Crystal  Symmetry  System  Method  Remark  Result  experiment
WMoP2Sb2  Cm  (001) plane strained biaxially by +1.2%  MACE-MPA-0 (machine-learned potential)  -  average volume per atom 18.0 A^3/atom  -
Cs<sub>2</sub>TiWN<sub>4</sub>  I-4, no. 82  -  DFT (r2SCAN)  -  average volume per atom 20.2 A^3/atom  -
La2MnAlSe6  Fm-3m  -  PET-OMat-S (machine-learned potential)  -  average volume per atom 23.9 A^3/atom  -
GdCu<sub>2</sub>P<sub>2</sub>  I4/mmm, no. 139  -  DFT (r2SCAN)  -  N(E) within ~0.2 eV of E<sub>F</sub> 0.302 states/eV per atom; degree of spin polarisation around E<sub>F</sub> 3.69 %; maximum atom-resolved spin moment 6.783 Bohr magnetons  -
BaCa<sub>2</sub>GaO<sub>4</sub>F  I4/mcm, no. 140  -3% biaxial strain in the (001) plane, other dimensions held  DFT (r2SCAN)  -  computed direct band gap 5.343 eV  -
Hf<sub>4</sub>Mo  Fmmm, no. 69  -  mBEEF  doubtful: it includes the strain energy of another functional's geometry  ΔE<sub>f</sub> 0.11 eV atom⁻¹  -
CaBiAsO<sub>6</sub>  P312, no. 149  -  HSE06+BSE  -  E<sub>B</sub> of the lowest-lying direct exciton 0.734 eV; excitation energy of the lowest-lying bright excitonic state 3.073 eV; RI at 589 nm (incl. excitons) 2.098  -
MnCo<sub>2</sub>Al  Fm-3m, no. 225  +0.75% biaxial strain in the (001) plane  PET-OMat-S (machine-learned potential)  -  average volume per atom 11.6 A^3/atom  -
Zr3TaPt4Pd8  I4/mmm  -  hybrid DFT (HSE06)  -  average volume per atom 15.8 A^3/atom  -
Ru<sub>2</sub>Co<sub>2</sub>Cu  I4mm, no. 107  -  PET-OMat-S (machine-learned potential)  -  G<sub>Hill</sub> 104.7 GPa; aggregate Young's modulus Y (VRH) 267.1 GPa; elastic constant C<sub>11</sub> 357.2 GPa; elastic constant C<sub>12</sub> 95.85 GPa; elastic constant C<sub>13</sub> 157.0 GPa; elastic constant C<sub>33</sub> 254.7 GPa  -
C<sub>14</sub>H<sub>24</sub>N<sub>2</sub>NiO<sub>15</sub>P<sub>4</sub>  C2/c, no. 15  at 2 GPa  rVV10  -  volume strain ε<sub>V</sub> -7.008 %  -
CuInTe<sub>2</sub>  Pmn2<sub>1</sub>, no. 31  -3% biaxial strain in the (001) plane  HISS  -  average volume per atom 29.5 A^3/atom  unstrained CuInTe2 (I-42d): volume = 29.33 Å³/atom (diffraction)